r2SCAN meta-GGA predicts that SmRh3C (space group Pm-3m) has a mean atomic volume of 14.6 Å3/atom.

HSE06 hybrid DFT predicts that NaInTe2 (space group Ibam) has a mean atomic volume of 32.1 Å3/atom. In experiments on NaInTe2 (I4/mcm), the volume is 31.53 Å³/atom (diffraction).

r2SCAN meta-GGA gives HfNiAu (space group Pnma) a mean atomic volume of 16.2 Å3/atom.

r²SCAN+rVV10 gives hcp scandium (space group P63/mmc) a mean atomic volume of 24.7 Å3/atom. Experimentally, it has a volume of 24.81 Å³/atom (diffraction).

r2SCAN meta-GGA gives MgZr3N (space group Pm-3m) a mean atomic volume of 18.4 Å3/atom.

HSE06 hybrid DFT predicts that SrCa2O3 (space group P-3m1) has a mean atomic volume of 14.9 Å3/atom.

HSE06 hybrid DFT gives Sr3P2O2S6 (space group P-3m1) a mean atomic volume of 22.8 Å3/atom.

r²SCAN+rVV10 predicts that Hf2PSe2 (space group R-3m) has a mean atomic volume of 21.9 Å3/atom.

r²SCAN+rVV10 gives CrOF (space group Pmmn) a mean atomic volume of 10.7 Å3/atom.

r²SCANh predicts that α-PbO2-type germanium dioxide has a mean atomic volume of 9.0 Å3/atom. Experimentally, GeO2 (P42/mnm) has a volume of 9.23 Å³/atom (diffraction).

r2SCAN meta-GGA gives RbGeIO6 (space group P312) a mean atomic volume of 15.7 Å3/atom.

r²SCAN+rVV10 predicts that Sc2BiAs (space group R-3m) has a mean atomic volume of 23.3 Å3/atom.

r²SCAN+rVV10 predicts that orthorhombic Sm(CO3)(OH) (space group P212121) has a mean atomic volume of 10.3 Å3/atom.

r2SCAN meta-GGA gives LaAg6Ga2 (space group P4/mmm) a mean atomic volume of 19.4 Å3/atom.

r²SCAN+rVV10 predicts that RbAuSe (space group Cmcm) has a mean atomic volume of 31.3 Å3/atom. Experimentally, it has a volume of 31.76 Å³/atom (diffraction).

r²SCAN+rVV10 predicts that YBiSe3 (space group R3m) has a mean atomic volume of 28.6 Å3/atom.

DFT (PBEsol) gives double perovskite lanthanum zinc titanate a mean atomic volume of 12.2 Å3/atom. In the lab, it shows a volume of 12.33 Å³/atom (diffraction).

r2SCAN meta-GGA gives SrZnSnSe4 (space group Ama2) a mean atomic volume of 28.6 Å3/atom.

HSE06 hybrid DFT gives MgHg2Se2S (space group Cmc21) a mean atomic volume of 27.1 Å3/atom.

r²SCAN+rVV10 predicts that rubidium hydrogen selenate (space group P212121) has a mean atomic volume of 15.4 Å3/atom. In the lab, RbHSeO4 (P1) shows a volume of 16.14 Å³/atom (diffraction).

r2SCAN meta-GGA gives FeB-type titanium monosilicide (space group Pnma) a mean atomic volume of 14.7 Å3/atom.

r2SCAN meta-GGA gives GaSnO3 (space group P-31m) a mean atomic volume of 14.8 Å3/atom.

r²SCAN+rVV10 gives AuSb (space group P63/mmc) a mean atomic volume of 23.4 Å3/atom.

r²SCAN+U predicts that Li2NiSiO4 (space group Pmn21) has a mean atomic volume of 10.0 Å3/atom.

r²SCAN+rVV10 gives Ba4Sn9Bi3 (space group R3m) a mean atomic volume of 32.3 Å3/atom.

r2SCAN meta-GGA predicts that K2SrP4O12 (space group I-4) has a mean atomic volume of 14.8 Å3/atom. Experimentally, it has a volume of 14.74 Å³/atom (296 K, diffraction).

r2SCAN meta-GGA gives BeHfTe (space group Cmcm) a mean atomic volume of 20.7 Å3/atom.

r²SCANh gives BaPb(BO3)2 (space group R-3) a mean atomic volume of 13.6 Å3/atom.

r2SCAN meta-GGA predicts that ZrTi2Ge (space group I-4) has a mean atomic volume of 18.4 Å3/atom.

r2SCAN meta-GGA predicts that Na3Zn2SbO6 (space group C2/m) has a mean atomic volume of 11.1 Å3/atom.

r2SCAN meta-GGA predicts that DyGaO3 (space group Pnma) has a mean atomic volume of 11.0 Å3/atom.

r2SCAN meta-GGA predicts that Sr3Al2As4 (space group C2/c) has a mean atomic volume of 27.0 Å3/atom.